Simulation summary

formula & space group & case & theory & V/N [Å³/atom] & measured \\
\hline
Zr$_3$AlC & Pm-3m & biaxially strained by -0.5% in the (001) plane & PET-OMat-S (machine-learned potential) & 18.4 & - \\
TiSi$_4$C$_5$ & R3m & - & PBEsol & 10.8 & - \\
Lu2SiSe & R-3m & - & AM05 & 22.2 & - \\
CdRhBr$_6$ & R-3 & - & PBEsol & 25.6 & - \\
PdIn$_2$F$_5$ & P4/mmm & biaxially strained by +1% in the (001) plane & r2SCAN & 19.0 & - \\
Rb$_2$TiBr$_4$I$_2$ & C2/m & - & LDA & 30.6 & - \\
Ti$_3$O & R32 & at 6 GPa & PET-MAD-S 1.6 (machine-learned potential) & 13.1 & Ti3O (P-31c) at ambient pressure: volume 13.72 Å³/atom (diffraction) \\
ferroelectric perovskite cadmium titanate & Pna2$_1$ & - & MACE-MPA-0 (machine-learned potential) & 11.5 & volume 11.03 Å³/atom (diffraction) \\
Mg2NiAl & P63/mmc & - & EAM (force field) & 19.0 & - \\
Au$_4$Ag$_2$Sn$_3$ & C2/m & - & HSE06 & 20.3 & - \\
CsCl-type ruthenium aluminide & - & - & PET-MAD-S 1.6 (machine-learned potential) & 13.2 & volume 13.39 Å³/atom (diffraction) \\
calcium pyroniobate & C2/m & - & r2SCAN & 16.1 & Ca2Nb2O7 (Pna21): volume 12.73 Å³/atom (293 K, diffraction) \\
Cd$_5$S$_2$Se$_3$ & I4/mmm & uniaxial strain ε = -3.6% along [001] & r2SCAN & 21.7 & - \\
α-Al$_4$SiC$_4$ & - & uniaxial strain ε = -1% along [0001] & PBEsol & 11.2 & unstrained Al4SiC4 (P63mc): volume 11.20 Å³/atom (298 K, diffraction) \\
Zr$_2$Pt$_2$GaBi & I-42d & biaxially strained by -1% in the (110) plane & PET-OMAD-S (machine-learned potential) & 20.7 & - \\
Er$_3$PbB & Pm-3m & - & PBEsol & 24.4 & - \\